ScBO3 (Cmcm); r2SCAN; energy of formation: -3.24 eV per atom
ZnTiN₂ (I-42d), temperature: 300; r2SCAN; lattice thermal conductivity along c at 300 K by the Boltzmann equation in r2SCAN: 30.10 W/(m K)
Ti4SiN3 (P-3m1); r2SCAN; spread of the superconducting gap over the Fermi surface in r2SCAN: 49 %; coherence length without defects in r2SCAN: 86 nm; London penetration depth without defects in r2SCAN: 63 nm; product of λ and the phonons' mean square energy in r2SCAN: 901 meV²; logarithmic mean energy of the phonons that couple: 29.8 meV
LiTiO₂ (Fddd); r2SCAN+U; shear modulus: 91 GPa; Young's modulus: 224 GPa
(401) K₂GeTe₄ surface (Pnma); r2SCAN (remark: may be polar); surface energy: 0.23 J/m²
Gd₇ScW₁₂O₄₈ (R3); HSE06 (remark: the magnetic order is undecided); largest atomic moment: 6.87 μB; magnetisation: 0.05 T; lead of parallel spins over the best other order: 0.0 meV per magnetic atom
NF₃ (I23); BSE on r2SCAN; linear dichroism of the F K edge: 0.00 Mb; depth of the F K edge's first peak under the conduction band by the Bethe-Salpeter equation: 8.9 eV
(100) Ca₂Cu₃Zn₈Al₆ surface (P-1); r2SCAN; surface energy: 1.11 J/m²
Y₂TeO₆ (P321); r2SCAN; bulk modulus: 131 GPa
YOsBeB (Pna21); r2SCAN; density: 9.32 g/cm³; energy above competing phases: -30 meV/atom; cohesive energy: 6.05 eV/atom
PdO2 (Pnnm); HSE06; calculated band gap: 1.40 eV
KNaLiAs (R3m), temperature: 300; Boltzmann equation in the hybrid HSE06; mean lattice thermal conductivity in HSE06 at 300 K: 1.37 W/(m K); lattice thermal conductivity in its worst direction at 300 K by the Boltzmann equation in HSE06: 0.75 W/(m K); ratio of the best direction's lattice thermal conductivity to the worst's at 300 K by the Boltzmann equation in HSE06: 2.23; mean width of the phonons, as a share of their frequency, at 300 K by the Boltzmann equation in HSE06: 5.05 %; share of the lattice thermal conductivity that is tunnelling between modes at 300 K by the Boltzmann equation in HSE06: 9.45 %
SnB₂O₅ (P2₁/c); HSE06; calculated band gap: 3.79 eV
CuScS2 (P3m1), (01-11) surface; r2SCAN (remark: may be polar); surface energy: 0.55 J/m²
V3GeC2 (P63/mmc); r2SCAN, from the Fermi surface; mean plasma frequency: 3.63 eV
Sr7Ga4Al6Ge36 (P23); r2SCAN; energy of formation: -0.22 eV per atom
KFePtO₄ (Pmmn); r2SCAN+U (remark: without scattering by spins); lattice thermal conductivity along a at 300 K by the Boltzmann equation in r2SCAN+U: 13.93 W/(m K); lattice thermal conductivity along b at 300 K by the Boltzmann equation in r2SCAN+U: 2.40 W/(m K); lattice thermal conductivity along c at 300 K by the Boltzmann equation in r2SCAN+U: 8.54 W/(m K); lattice thermal conductivity in its best direction at 300 K by the Boltzmann equation in r2SCAN+U: 13.93 W/(m K); mean lattice thermal conductivity with one isotope of each element at 300 K by the Boltzmann equation in r2SCAN+U: 8.41 W/(m K)
pyrochlore Y₂Zr₂O₇; r2SCAN0; static permittivity: 33.5
Ag3Cd2In (P2/c); r2SCAN; density: 9.59 g/cm³; energy above competing phases: 6 meV/atom; cohesive energy: 2.25 eV/atom; states at Fermi level: 0.26 per eV per atom
fergusonite GdNbO₄; Boltzmann equation in r2SCAN; share of the lattice thermal conductivity that is tunnelling between modes at 300 K by the Boltzmann equation in r2SCAN: 8.27 %; mean width of the phonons, as a share of their frequency, at 300 K by the Boltzmann equation in r2SCAN: 2.42 %
Ag2ZnSiO4 (Pc); r2SCAN; volume: 13.0 Å³ per atom [experiment: volume 12.98 Å³/atom (diffraction)]
Ba₃Si₆O₇(CN₂)₂N₄ (P1); PBE0; static permittivity: 7.9
rock-salt TiN; r2SCAN; energy of formation: -1.94 eV per atom [experiment: formation enthalpy -336.6 kJ/mol (face-centred cubic, 298 K)]
FeZn (P4/mmm); r2SCAN; volume: 12.5 Å³ per atom